PBEsol run on Br3 Cs1 Ti1 (P63/mmc, #194), under biaxial strain of +2% in the (0001) plane (remark: doubtful: the k-mesh, or the interpolation on it, may be too coarse) finished: largest atomic spin magnetic moment = 1.048 Bohr magnetons
PBEsol run on Fe3 Ni1 O4 (Pmmm, #47), under biaxial strain of +1% in the (001) plane finished: largest atomic spin magnetic moment = 3.662 Bohr magnetons, mean in-plane stress (negative in compression) = 1.780 GPa
LDA+U run on Cu1 H4 O4 V1 (P-1, #2) finished: largest atomic spin magnetic moment = 1.886 Bohr magnetons
r2SCAN run on K2 Ni1 O2 (I4/mmm, #139) finished: largest atomic spin magnetic moment = 1.291 Bohr magnetons
PBEsol run on CaF2-type chromium(IV) oxide finished: largest atomic spin magnetic moment = 2.147 Bohr magnetons
PBE+U run on potassium manganese(II) phosphate (P-1, #2) finished: largest atomic spin magnetic moment = 4.620 Bohr magnetons
rev-vdW-DF2 run on Cu1 Mn1 Sb1 (I-4m2, #119), under biaxial strain of +1% in the (100) plane finished: largest atomic spin magnetic moment = 3.891 Bohr magnetons [measured: unstrained Cu1 Mn1 Sb1 (F-43m): ordered moment 3.4 μB (for Mn, 10 K, time-of-flight neutron powder diffraction refinement)]
PBE+U run on calcite-type nickelous carbonate finished: largest atomic spin magnetic moment = 1.800 Bohr magnetons [measured: ordered moment 1.9 μB (for Ni, at 4.5 K, by neutron diffraction, on a powder)]